First-principles data

Crystal, Symmetry, System, Theory, Remark, Result, expt.
CO2, #96, -, PBEsol, without LO-TO splitting, highest Γ-point phonon frequency 1242 1/cm, "CO2 (alpha-CO2 (cubic), Pa-3): highest zone-centre phonon = 2344 cm⁻¹ (film, 65 K, infrared transmission spectroscopy)"
magnesium lutetium oxide (MgLu2O4), #64, -, optB88-vdW, doubtful, harmonic mean of the directional hole effective masses 2.214 m₀, -
intermetallic Cd2SnPbBi4, #82, -, MS-B86bl, -, calculated electronic band gap 0.00 eV, -
stannite Cu2HgGeS4, -, (110) in-plane biaxial strain of +0.5%, PET-OMAD-S (machine-learned potential), -, total energy per atom referenced to zero strain 0.380 meV atom⁻¹; average in-plane stress (σxx + σyy)/2 (tensile > 0) 0.623 GPa, -
intermetallic TaFeCoPb, #216, -, PET-OMat-S (machine-learned potential), -, formation energy 0.25 eV/atom, -
CdZn2S2Te, #156, -, PET-OMat-S (machine-learned potential), -, mean atomic volume 25.3 Å^3/atom, -
titanium arsenide (TiAs), #129, -, PET-MAD-S 1.6 (machine-learned potential), doubtful, lowest zone-centre optic mode frequency (negative when imaginary) 29.24 1/cm, -
molybdenum sulfide (MoS3), #74, (001) in-plane biaxial strain of -2%, LDA, -, mean density of states in a window of roughly ±0.2 eV centred on EF 0.746 states/eV per atom, -
Ca2Cu2NAs, #187, -, PET-OMAD-S (machine-learned potential), -, mean atomic volume 16.4 Å^3/atom, -
lanthanum platinum palladium phosphide (La2PtPdP2), #187, -, SOGGA, -, calculated electronic band gap 0.00 eV, -
intermetallic V2Ni4AlGa5, #139, -, PBEsol, -, formation energy -0.40 eV/atom, -
BiSeBr, #186, (0001) in-plane biaxial strain of +1.5%, r2SCAN+D3(BJ)+SOC, -, total energy per atom referenced to zero strain 2.729 meV atom⁻¹; average in-plane stress (σxx + σyy)/2 (tensile > 0) 0.905 GPa, -
CsYTeSe, R3m, on the lattice of CsAcTeSe, r2SCAN, -, average nearest-neighbor distance 3.301 Å; mean Y-site bond distance (CN = 6) 3.139 Å, -
ZrNb2TaS8, P3m1, -, HSE06+D3(BJ), "doubtful: the cells may be in different spin or electronic states, so their differences needn't come from the stated change", mean density of states in a window of roughly ±0.4 eV centred on EF 0.449 states/eV per atom, -
sodium lanthanum titanium oxide (NaLaTi2O6), #146, -, HSE06, -, lowest zone-centre optic mode frequency (negative when imaginary) 38.75 1/cm, -
In4AlPAs4, #44, external pressure of 3 GPa, PBEsol, -, mean atomic volume 25.3 Å^3/atom, -